Computed values

| Compound | Symmetry | observed | Theory | Average volume per atom [Å³/atom] |
|---|---|---|---|---|
| orthorhombic BaMg2Te3 | Cmcm | - | r2SCAN+rVV10 | 31.6 |
| anti-Ruddlesden-Popper Ca4P2O | - | - | r²SCAN | 21.6 |
| CsCdSb | P4/nmm | - | HSEsol | 35.4 |
| triclinic ReNF5 | P-1 | - | r2SCAN+rVV10 | 13.5 |
| monoclinic C2NS2Cl3 | P21/m | C2NS2Cl3 (P212121): volume = 20.88 Å³/atom (173 K, diffraction) | r2SCAN+rVV10 | 20.8 |
| Nb2O2BrF5 | P1 | - | r2SCAN+rVV10 | 16.2 |
| trigonal Mg2BC2N2(CN) | P3m1 | - | r2SCAN+rVV10 | 14.1 |
| triclinic HfMoO4(TeO3) | P1 | - | r2SCAN+D4 | 16.8 |
| orthorhombic Ru3As4Te2 | Pnnm | - | r2SCAN+rVV10 | 18.7 |
| monoclinic SrMo2O4 | P2/c | - | r2SCAN+U | 14.4 |
| AuCOCl | Cmcm | - | r2SCAN+rVV10 | 20.3 |
| Th2GeO6 | Ccce | - | GGA-PBEsol | 13.1 |
| tetragonal HfOF2 | I4122 | - | r2SCAN+rVV10 | 20.5 |
| monoclinic ZnSn2Cl6 | P2/c | - | r2SCAN+rVV10 | 27.9 |
| cubic LiTcO4 | F-43m | - | GGA-PBE | 25.6 |
| tetragonal Tl2SeBr4 | I4/mmm | - | r2SCAN+rVV10 | 33.8 |
| BaBi2O4 | C2/m | - | r²SCAN | 20.9 |
| orthorhombic Sr3N2 | Immm | - | r²SCAN | 24.4 |
| orthorhombic RbLuW2O8 | Pbcn | - | HSE | 16.4 |
| hexagonal CaHgTl | P63mc | - | r²SCAN | 27.0 |
| monoclinic PdSnF8 | C2 | - | r²SCAN | 12.8 |
| trigonal Bi2Sn3I6 | P-3m1 | - | r2SCAN+rVV10 | 40.0 |
| orthorhombic GaTeBr | Pnnm | - | r2SCAN+D4 | 31.3 |
| monoclinic Cs2CoO3 | C2/m | - | r2SCAN+rVV10 | 21.2 |